DFT results

We ran HSE06 hybrid DFT on orthorhombic ZnAs and found that its calculated least direct gap is 1.39 eV and its calculated band gap with spin-orbit coupling is 0.90 eV. Experimentally, it has a band gap of 0.9 eV (diffuse reflectance).